{"formula": "rhombohedral IrSF", "sg": "R-3", "xc": "r2SCAN+rVV10", "energy of formation [eV/atom]": -1.00}
{"formula": "AuSnF3", "sg": "P-1", "xc": "r2SCAN+rVV10", "energy of formation [eV/atom]": -2.06}
{"formula": "rhombohedral rhodium(III) sulfide", "sg": "R-3c", "measured": "Rh2S3 (orthorhombic, Pbcn): formation enthalpy -243 kJ/mol (298 K)", "xc": "DFT (r2SCAN)", "energy of formation [eV/atom]": -0.63}
{"formula": "monoclinic AgCu2SbO4", "sg": "Cc", "case": "nonmagnetic calculation", "xc": "r2SCAN+rVV10", "energy of formation [eV/atom]": -0.86}
{"formula": "CrTeI", "sg": "Pmmn", "xc": "r2SCAN+rVV10", "energy of formation [eV/atom]": -0.53}
{"formula": "trigonal ZrVGe2", "sg": "P-3m1", "xc": "DFT (r2SCAN)", "energy of formation [eV/atom]": -0.34}
{"formula": "Mn13O16(PO4)2", "sg": "I4122", "xc": "r2SCAN+U", "energy of formation [eV/atom]": -2.12}
{"formula": "TiNb2O7", "sg": "P21/c", "case": "no spin", "xc": "r2SCAN+rVV10", "energy of formation [eV/atom]": -3.06}
{"formula": "monoclinic Sr2Ga3Si4", "sg": "P2_1/m", "xc": "DFT (r2SCAN)", "energy of formation [eV/atom]": -0.33}
{"formula": "trigonal CoGe7", "sg": "P-3m1", "xc": "DFT (r2SCAN)", "energy of formation [eV/atom]": 0.06}
{"formula": "orthorhombic CuGaSi2", "sg": "Cmmm", "xc": "DFT (r2SCAN)", "energy of formation [eV/atom]": -0.01}
{"formula": "tetragonal Sc5Si3", "sg": "I4/mcm", "measured": "Sc5Si3 (P63/mcm): formation enthalpy -719.1 kJ/mol (solute-solvent drop calorimetry at 1473 K)", "xc": "DFT (r2SCAN)", "energy of formation [eV/atom]": -0.74}
{"formula": "tetragonal Mg2Ta8V3Be36C30", "sg": "P4/mmm", "xc": "DFT (PBEsol)", "energy of formation [eV/atom]": -0.31}
{"formula": "monoclinic Sr5PtC2S2", "sg": "Cm", "xc": "DFT (r2SCAN)", "energy of formation [eV/atom]": -1.22}
{"formula": "cubic barium hexafluorosilicate", "sg": "F-43m", "measured": "BaSiF6 (R-3m): formation enthalpy -2894 kJ/mol (298 K)", "xc": "DFT (r2SCAN)", "energy of formation [eV/atom]": -3.79}
{"formula": "monoclinic Cs5Ni2Fe3O10", "sg": "Cc", "xc": "r2SCAN+U", "energy of formation [eV/atom]": -1.41}
{"formula": "orthorhombic Ca2La2O5", "sg": "Cmcm", "xc": "DFT (r2SCAN)", "energy of formation [eV/atom]": -3.39}
{"formula": "monoclinic CsMgCl3·6H2O", "sg": "C2/c", "xc": "DFT (r2SCAN)", "energy of formation [eV/atom]": -1.34}
{"formula": "monoclinic Co2Sb2O5", "sg": "P2_1/c", "xc": "r2SCAN+U+rVV10", "energy of formation [eV/atom]": -1.31}
{"formula": "orthorhombic Sr2LaGaS5", "sg": "Pnma", "xc": "DFT (r2SCAN)", "energy of formation [eV/atom]": -2.02}
{"formula": "orthorhombic LuMoO3", "sg": "Pnma", "xc": "DFT (r2SCAN)", "energy of formation [eV/atom]": -2.76}
{"formula": "hexagonal GaSi3N5", "sg": "P6_3/mmc", "xc": "DFT (r2SCAN)", "energy of formation [eV/atom]": -0.81}
{"formula": "orthorhombic Be4MnO5", "sg": "Cmc2_1", "xc": "r2SCAN+U", "energy of formation [eV/atom]": -2.77}
{"formula": "hexagonal CrHf3N5", "sg": "P-6m2", "xc": "DFT (r2SCAN)", "energy of formation [eV/atom]": -1.35}